{"formula": "Cu2O", "sg": "Pn-3m", "xc": "DFT-LDA", "unit-cell parameter a [angstrom]": 4.182, "density [g/cm3]": 6.498, "average nearest-neighbor distance ⟨dNN⟩ [angstrom]": 1.811, "measured": "a = 4.27 Å (cuprite, 299 K), density 6 g/cm³ (cubic, 298 K)"}
{"formula": "Al5Co2MnPtAu", "sg": "Pm", "xc": "PET-OMat-S (machine-learned potential)", "bulk modulus B0 [GPa]": 139}
{"formula": "CsLaNb2O7", "sg": "P4/mmm", "xc": "DFT (r2SCAN)", "volume per atom [A^3/atom]": 15.7, "measured": "volume 15.49 Å³/atom (296 K, diffraction)"}
{"formula": "rock-salt GeTe", "xc": "hybrid DFT (HSE06)", "calculated lowest direct bandgap [eV]": 0.490}
{"formula": "CoZnO2", "sg": "Cm", "case": "biaxial ε∥ = -2.25%, (001) plane", "xc": "DFT (r2SCAN)", "magnetic moment per atom [μ_B/atom]": 0.00}
{"formula": "hexagonal InGaO3", "case": "at 1.5 GPa", "xc": "DFT (PBEsol)", "relative volume change [%]": -0.782}
{"formula": "Ca2FeO3Cl", "case": "2D form, strained +2% along both in-plane axes", "xc": "SevenNet-0 (machine-learned potential)", "strain energy per atom [meV per atom]": 7.023, "mean normal membrane stress (tension positive) [N/m]": 5.043}
{"formula": "MnNiP2S6", "sg": "C2", "xc": "rSCAN", "largest on-site spin moment [μB]": 4.301}